Computed values

- Ca4Ta2O9 (P63/m, No. 176): GGA-PBEsol (remark: without LO-TO splitting) highest-frequency Γ mode without LO–TO splitting 807 cm-1
- rubidium hydrosulfide (P21/m, No. 11), in the unit cell of CsHS: GGA-PBEsol (remark: without LO-TO splitting) highest-frequency Γ mode without LO–TO splitting 2567 cm-1
- YIrAl (P-62m, No. 189): PET-OMAD-S (machine-learned potential) (remark: without LO-TO splitting) highest-frequency Γ mode without LO–TO splitting 320 cm-1
- Zn2SnSiO6 (R3, No. 146), +1.2% (11-20) biaxial strain: GGA-PBEsol (remark: without LO-TO splitting) highest-frequency Γ mode without LO–TO splitting 727 cm-1
- Mg2In3GaO8 (R-3m, No. 166): r²SCAN (remark: without LO-TO splitting) highest-frequency Γ mode without LO–TO splitting 627 cm-1
- Mg4PdSn (I422, No. 97), in the unit cell of Mg4PdAl: HSE (remark: without LO-TO splitting) highest-frequency Γ mode without LO–TO splitting 288 cm-1
- h-TiAl2, -2% (100) biaxial strain: HSE (remark: without LO-TO splitting) highest-frequency Γ mode without LO–TO splitting 378 cm-1
- Ta6PdSb (Pm-3, No. 200): MACE-MPA-0 (machine-learned potential) (remark: without LO-TO splitting) highest-frequency Γ mode without LO–TO splitting 131 cm-1
- Tl2GeClBr3 (Immm, No. 71): HSE (remark: without LO-TO splitting) highest-frequency Γ mode without LO–TO splitting 121 cm-1
- Mg4PdAg (P4/mmm, No. 123): N12 (remark: without LO-TO splitting) highest-frequency Γ mode without LO–TO splitting 285 cm-1
- ZrHfSe2Te2 (P2/m): rVV10 (remark: without LO-TO splitting) highest-frequency Γ mode without LO–TO splitting 214 cm-1
- In4Se3S (R3m), at 1 GPa: HSE06+D3(BJ) (remark: without LO-TO splitting) highest-frequency Γ mode without LO–TO splitting 283 cm-1
- cubic aluminum arsenide, shear strain of +3% between the [001] and [110] directions: r²SCAN (remark: without LO-TO splitting) highest-frequency Γ mode without LO–TO splitting 362 cm-1 [lab value: unstrained AlAs (zinc blende, F-43m): highest zone-centre phonon = 363 cm⁻¹ (Raman)]
- K2CaGeO4 (I-4, No. 82): SevenNet-l3i5 (machine-learned potential) (remark: without LO-TO splitting) highest-frequency Γ mode without LO–TO splitting 697 cm-1
- Rb2TlPO4 (I-42m): SevenNet-l3i5+D3(BJ) (machine-learned potential) (remark: without LO-TO splitting) highest-frequency Γ mode without LO–TO splitting 931 cm-1
- LiRhF4 (Cmmm, No. 65), uniaxial strain ε = +2.4% along [010]: Hartree-Fock+SOC (remark: without LO-TO splitting) highest-frequency Γ mode without LO–TO splitting 609 cm-1
- K2CdCl2Br2 (I4/mmm, No. 139), in the unit cell of Rb2CdCl2Br2: SOGGA (remark: without LO-TO splitting) highest-frequency Γ mode without LO–TO splitting 245 cm-1
- ScIn2AlN4 (R-3m, No. 166), under an applied pressure of 4 GPa: GGA-PBEsol (remark: without LO-TO splitting) highest-frequency Γ mode without LO–TO splitting 649 cm-1
- BeCd3SeTe3 (P3m1): GGA-PBEsol (remark: without LO-TO splitting) highest-frequency Γ mode without LO–TO splitting 454 cm-1
- Zn2SiGeSe6 (R3, No. 146), ε = +1.5% along [0001], all other strain components zero: r2SCAN+D3(BJ) (remark: without LO-TO splitting) highest-frequency Γ mode without LO–TO splitting 360 cm-1
- monoclinic arsenic triselenide, uniaxial strain ε = -3% along [001]: MACE-MPA-0+D3(BJ) (machine-learned potential) (remark: doubtful: it relaxed to a cell whose proportions differ from the given one's by over 8%; without LO-TO splitting) highest-frequency Γ mode without LO–TO splitting 254 cm-1
- tantalum diselenide (R-3m, No. 166): optB88-vdW (remark: without LO-TO splitting) highest-frequency Γ mode without LO–TO splitting 256 cm-1
- GaAlBAs3 (Imm2): DFT-LDA (remark: without LO-TO splitting) highest-frequency Γ mode without LO–TO splitting 594 cm-1
- Ru4S3OCl4 (P3m1, No. 156): rVV10 (remark: without LO-TO splitting) highest-frequency Γ mode without LO–TO splitting 451 cm-1
- Sn2AsSe (R-3m, No. 166): GGA-PBEsol (remark: without LO-TO splitting) highest-frequency Γ mode without LO–TO splitting 146 cm-1
- TaNb3Se2 (P4mm), +3% biaxial strain in the (001) plane: rVV10 (remark: without LO-TO splitting) highest-frequency Γ mode without LO–TO splitting 245 cm-1
- Ru3Al (Fm-3m, No. 225), in the unit cell of Fe3Al: r²SCAN (remark: without LO-TO splitting) highest-frequency Γ mode without LO–TO splitting 384 cm-1
- HfTaNbC3 (P-3m1, No. 164): PET-OMat-S (machine-learned potential) (remark: without LO-TO splitting) highest-frequency Γ mode without LO–TO splitting 685 cm-1
- ordered Sn0.25Si0.75 (P-3m1, No. 164), uniaxial strain ε = +1.5% along [0001]: GGA-PBEsol (remark: without LO-TO splitting) highest-frequency Γ mode without LO–TO splitting 456 cm-1
- Hf3GeO8 (P-43m, No. 215): r²SCAN (remark: without LO-TO splitting) highest-frequency Γ mode without LO–TO splitting 763 cm-1
- PdZn2 (Fm-3m, No. 225), in the unit cell of PdAl2: DFT-LDA (remark: without LO-TO splitting) highest-frequency Γ mode without LO–TO splitting 186 cm-1
- PbSnSeTe (R3m, No. 160): GGA-PBEsol (remark: without LO-TO splitting) highest-frequency Γ mode without LO–TO splitting 122 cm-1